Calculated properties

1. Hg4SiGe3 [No. 160], on the lattice of Sn4SiGe3: HSE06 calculated VBM–CBM gap 0.00 eV
2. CaAlGa3O7 [P1], -1% uniaxial strain along [010]: DD-RSH-CAM calculated VBM–CBM gap 6.98 eV
3. Mg4S3Te [No. 8]: HSE06 calculated VBM–CBM gap 2.80 eV
4. Ca2Sn3O8 [No. 12], +2% uniaxial strain along [010]: HSE06 calculated VBM–CBM gap 4.22 eV
5. GaAlN2 [Pmmn]: MN12-SX calculated VBM–CBM gap 3.87 eV
6. In3Al2NSb4 [No. 44]: r2SCAN+rVV10 calculated VBM–CBM gap 0.00 eV
7. TiMo2TaSi4 [Pmm2]: HISS calculated VBM–CBM gap 0.00 eV
8. BaPdAg2 [No. 166]: LDA calculated VBM–CBM gap 0.00 eV
9. AgGa5S4Se4 [No. 111]: DD-PBE0 calculated VBM–CBM gap 1.57 eV
10. silver aluminium sulfide (AgAlS2) [No. 33], at 2 GPa: HSE06 calculated VBM–CBM gap 3.35 eV; vs lab value: AgAlS2 (I-42d) at ambient pressure: band gap 3.13 eV (single crystal, room-temperature gap)
11. germanium(IV) sulfide (GeS2) [No. 137], +3.6% shear strain between [100] and [001]: HSE06+D3(BJ) calculated VBM–CBM gap 2.36 eV; vs lab value: unstrained GeS2 (amorphous, glass): optical gap 3.2 eV (approximate)
12. Y3Ag [No. 123]: PBEsol calculated VBM–CBM gap 0.00 eV
13. cubic BAs [F-43m]: LAK calculated VBM–CBM gap 1.74 eV; vs lab value: band gap 1.82 eV (cubic (zinc blende), single crystal, 300 K, UV-visible absorption)
14. Pd2In [No. 2]: HSEsol calculated VBM–CBM gap 0.00 eV
15. Ag2Sc2S3Se [No. 5]: HSE06 calculated VBM–CBM gap 2.69 eV
16. Zr3S4Se2 [P3m1]: GW (G0W0 from HSE06) calculated VBM–CBM gap 1.64 eV
17. CuGeP2 [No. 122]: HSE06 calculated VBM–CBM gap 0.00 eV
18. ZrPtSi [Pnma]: LAK calculated VBM–CBM gap 0.00 eV
19. Al2PSb [No. 160], at 1 GPa: PBEsol calculated VBM–CBM gap 0.40 eV
20. Hf2PtS5Se [No. 156]: PBEsol+SOC calculated VBM–CBM gap 0.28 eV
21. BTO (BaTiO3) [No. 38], +3.38% shear strain between [100] and [001]: mBJ calculated VBM–CBM gap 3.29 eV; vs lab value: unstrained BaTiO3 (tetragonal, P4mm): band gap 3.3 eV
22. PbMgSSe [No. 186], at 1 GPa: HSE06 calculated VBM–CBM gap 1.93 eV
23. MgMn2Hg2Te5 [Imm2], on the lattice of MgCd2Hg2Te5: r2SCAN50 calculated VBM–CBM gap 3.33 eV
24. Pt2NiCuAl2 [No. 160], +2.25% shear strain between [1-100] and [11-20]: AM05 calculated VBM–CBM gap 0.00 eV